According to PET-MAD-S 1.6 (machine-learned potential), VWN in P4/nmm (remark: without LO-TO splitting) has a highest optical phonon frequency at Γ of 554 1/cm.

According to GGA-PBEsol, gold diantimonide (AuSb2) in Pa-3 (at 8 GPa) has a theoretical E_gap of 0.0 eV. Experiment gives AuSb2 (Pa-3) at ambient pressure a band gap of 0 eV (a metal, no gap).

At the GFN1-xTB (tight binding) level, SiSn in P6_3mc (+1.5% biaxial strain in the (0001) plane) shows a volume of 28 A^3/atom.

According to GGA-PBEsol, anti-CdCl2-type Cs2O in R-3m (at 4.5 GPa) (remark: without LO-TO splitting) has a highest optical phonon frequency at Γ of 314 1/cm.

According to DFT-LDA, TiSi2C3 in P3m1 has an enthalpy of formation of -0.1 eV per atom.

At the GGA-PBEsol level, copper dialuminide (CuAl2) in P-3m1 (on the lattice of NiAl2) shows an average nearest-neighbor distance ⟨d_NN⟩ of 2.503 Å and an average nearest-neighbor distance at the 6-coordinate Cu site of 2.503 Å.

At the vdW-DF-cx level, cubic lithium antimonide (+0.5% uniaxial strain along [111]) shows a volume of 18 A^3/atom. As measured, unstrained Li3Sb (Fm-3m) has a volume of 17.75 Å³/atom (diffraction).

At the PBEsol on HSE06 bands with spin–orbit coupling level, antifluorite lithium sulphide (+1.2% biaxial strain in the (111) plane) shows an isotropically averaged electron mobility μ_e at room temperature of 120.0 cm²/(V s), an average in-plane electron mobility at room temperature (strain plane) of 119.3 cm²/(V s) and a μ_e at room temperature (⊥ strained plane) of 121.6 cm²/(V s).

According to PET-OMAD-S (machine-learned potential), CaGaSnH in P3m1 has a compression modulus of 45 GPa.

According to GGA-PBEsol, B2 WMo has a Poisson's ratio ν_H in the Hill approximation of 0.297, a polycrystalline longitudinal sound velocity of 5.743 km s⁻¹, an isotropic aggregate V_S of 3.087 km s⁻¹ and a Debye temperature Θ_D from the average sound velocity of 411.7 K.

According to PBEsol+SOC, NbRu2 in I4/mmm has a density of states within about 0.2 eV of the Fermi energy of 0.813 states/eV per atom and a Fermi-surface average of v_F of 4.256 10⁵ m/s.

According to PET-OMAD-S (machine-learned potential), BeZnSe2 in P-4m2 has a G_VRH of 38.24 GPa, an aggregate Young's modulus Y (VRH) of 96.76 GPa, a maximum phonon frequency at Γ (simulation cell) of 518.7 1/cm, a mixing enthalpy with respect to F-43m ZnSe and F-43m BeSe of 22.19 meV per atom, a Poisson's ratio ν_H in the Hill approximation of 0.265 and a polycrystalline longitudinal sound velocity of 4.921 km s⁻¹.